rVV10 run on AlGaIn4P6 (space group Cm, No. 8), ε_[100] = -3%, uniaxial finished: CBM effective mass = 0.10 m0
LDA run on hcp Hf (remark: without LO-TO splitting) finished: top zone-centre optical mode = 112 cm^-1
GGA-PBE run on ordered Sn0.25Ge0.75O2 (space group Immm, No. 71) finished: ΔE_f = -1.58 eV per atom
GGA-PBE run on WMo4 (space group I4/m) finished: density of states within about 0.2 eV of the Fermi energy = 0.564 states/eV per atom
PBE+U run on tetragonal BaTiO3 (space group P4mm), +1.6% biaxial strain in the (100) plane finished: V/N = 13.7 Å^3/atom; vs measured: unstrained BaTiO3 (P4mm): volume = 12.86 Å³/atom (diffraction)
r²SCAN run on AgF3Rb (space group Pm-3m, No. 221), ε_[111] = -0.5%, uniaxial finished: V/N = 16.4 Å^3/atom; vs measured: unstrained AgF3Rb (I4/mcm): volume = 16.94 Å³/atom (diffraction)
GGA-PBE run on KTlI2 (space group P-3m1) finished: ΔE_f = -1.17 eV per atom
GGA-PBEsol run on O6SnSr2Ti (space group P4/mmm, No. 123), strained +3.38% in shear between [001] and [100] finished: elastic strain energy = 4.314 meV/atom, σ_shear = 3.245 GPa
PET-OMAD-S+D3(BJ) (machine-learned potential) run on BaO6SrTi2 (space group I4mm, No. 107), ε_[100] = -1%, uniaxial finished: V/N = 11.9 Å^3/atom
r2SCAN+rVV10 run on NbSnS2Se2 (space group P3m1) finished: density of states within about 0.2 eV of the Fermi energy = 0.394 states/eV per atom
GGA-PBEsol run on ordered Ta0.5Nb0.5Sb (space group Imm2, No. 44), (100) plane strained biaxially by -0.8% finished: cell parameter a = 3.717 Å, b lattice parameter = 3.675 Å, c-axis length = 11.99 Å, density ρ = 10.49 g cm⁻³, average nearest-neighbor distance ⟨d_NN⟩ = 2.764 Å, min. Nb–1NN distance = 2.763 Å
MACE-MPA-0+D3(BJ) (machine-learned potential) run on HfSeTe (space group P2/m, No. 10), ε_[100] = -1.2%, uniaxial finished: elastic strain energy = 0.467 meV/atom, uniaxial stress (tension positive) = -0.478 GPa
r²SCAN run on ordered MoS0.5Se1.5, freestanding sheet, ε_xx = +4%, other strain components zero, x ∥ shortest lattice vector (remark: doubtful) finished: CBM depth below vacuum = 4.22 eV
GFN1-xTB (tight binding) run on BN (space group P-6m2, No. 187), (0001) plane strained biaxially by +1.5% finished: V/N = 9.5 Å^3/atom; vs measured: unstrained BN (F-43m): volume = 5.91 Å³/atom (diffraction)
GGA-PBEsol run on AlCl12K4Ta (space group R-3m, No. 166), (10-10) plane strained biaxially by +2.4% finished: V/N = 27.3 Å^3/atom
WC run on BiCl12Cs4Ta (space group R-3m, No. 166), +1% biaxial strain parallel to (0001), zero out-of-plane strain (remark: doubtful) finished: CBM effective mass = 4.49 m0
GGA-PBE run on CaLaO6Ti2 (space group Fm-3m, No. 225) finished: B_0 = 181 GPa
GGA-PBEsol run on Li2PdBr4 (space group P4/mmm) finished: V/N = 24.9 Å^3/atom
PET-MAD-S 1.6 (machine-learned potential) run on CN7Ta8 (space group Pm, No. 6), ε_[100] = +1.5%, uniaxial finished: elastic strain energy = 2.443 meV/atom, uniaxial stress (tension positive) = 4.023 GPa
LDA run on Ge2SbScTe5 (space group P3m1, No. 156) finished: ΔE_f = -0.41 eV per atom
SevenNet-l3i5 (machine-learned potential) run on CoFe3Ni5Pt3 (space group Pmm2, No. 25), -2.25% biaxial strain parallel to (001), zero out-of-plane strain finished: elastic strain energy = 17.63 meV/atom, direction-averaged in-plane stress σ_ip (positive for tension) = -10.49 GPa
MACE-MPA-0 (machine-learned potential) run on Mg2Zn3Se5 (space group R3m) finished: softest optical mode frequency at q = 0 (negative if unstable) = 35.30 cm^-1
GGA-PBEsol run on Ge2O6SnTi (space group P4/mmm, No. 123) finished: density ρ = 5.586 g cm⁻³, average nearest-neighbor distance ⟨d_NN⟩ = 2.085 Å, cell parameter a = 3.938 Å, c-axis length = 7.816 Å, avg. NN distance at the Ge site (12 neighbors) = 2.779 Å
GGA-PBE run on HfTi3O8 (space group Cm), -1.5% biaxial strain in the (100) plane (remark: doubtful) finished: harmonic mean of the directional hole effective masses = 3.810 m0